At the DFT-PBE level, a 2D form of ReSSe shows an electron work function of 4.3 eV. According to PET-OMat-S (machine-learned potential), Cd6SnSe7 (I4/mmm) has a c44 of 24.34 GPa. At the SevenNet-l3i5 (machine-learned potential) level, CoNiAl (I4mm) (+3% uniaxial strain along [110]) (remark: doubtful: it relaxed to a cell whose proportions differ from the given one's by over 8%) shows an atomic volume of 12 Å³ per atom. According to DFT (LDA), ordered ZrS1.5Te0.5 (P3m1) (under biaxial strain of -3% in the (0001) plane) has a density of states within about 0.2 eV of the Fermi energy of 0.530 states/eV per atom. At the DFT-PBEsol level, β-silver aluminate (under biaxial strain of -2.4% in the (010) plane) shows a total energy per atom referenced to zero strain of 6.516 meV atom⁻¹ and a half-trace of the in-plane stress tensor (compression negative) of -3.275 GPa. At the PET-OMat-S+D3(BJ) (machine-learned potential) level, zinc-blende HfC (F-43m) (+3% uniaxial strain along [001]) shows an atomic volume of 16 Å³ per atom. At the PBE+D3(BJ) level, NbS2Se2W (P-6m2) shows a density of states within about 0.2 eV of the Fermi energy of 0.472 states/eV per atom. According to HSE06@PBE, BrClInK (P4mm) has a calculated lowest direct band-gap energy E_dir of 3.671 eV. According to HSE06@PBE, ordered Cd0.5Hg0.5Cl0.75I1.25 (Pmm2) (under biaxial strain of +2% in the (001) plane) has a calculated lowest direct band-gap energy E_dir of 2.071 eV. At the CHGNet 0.3.0 (machine-learned potential) level, HgTiO3 (Imma) shows an atomic volume of 12 Å³ per atom. According to DFT-PBE, ordered Cd0.5Mg0.5Te (P3m1) has an atomic volume of 35 Å³ per atom. At the DFT-PBE level, L12 Rh3Ti shows a compression modulus of 232 GPa. According to DFT-PBE, ordered Mg0.5Cd0.5Co2O3 (Cm) (remark: not the ground state) has a ΔEf of -1.0 eV per atom. Experimentally, Na3SbS4 (P-421c) at ambient pressure has a volume of 23.39 Å³/atom (diffraction). At the DFT-r2SCAN level, Na3SbS4 (I-43m) (at 2 GPa) shows an atomic volume of 21 Å³ per atom. At the r²SCAN+D3(BJ) level, a 2D form of lanthanum dibromide (+4% in-plane biaxial strain) shows a density of states within about 0.2 eV of the Fermi energy of 1.565 states/eV per atom. When TiO2 (tetragonal) at ambient pressure is measured, the density is 4.26 g/cm³ (colourless tetragonal form). According to DFT-PBE, titanium dioxide (Fd-3m) (under 1.5 GPa) has a length of lattice vector a of 8.359 Å, a ρ of 1.816 g/cm3, an average nearest-neighbor distance of 1.810 Å and a mean bond length between the Ti site and its 4 nearest neighbours of 1.810 Å.